Ba2YPaO6 (Fm-3m): theory against experiment

Lattice constant a. Measurements give 8.718 Å (X-ray powder camera). Calculations give 8.799 Å with DFT-r2SCAN and 8.742 Å with DFT-PBEsol.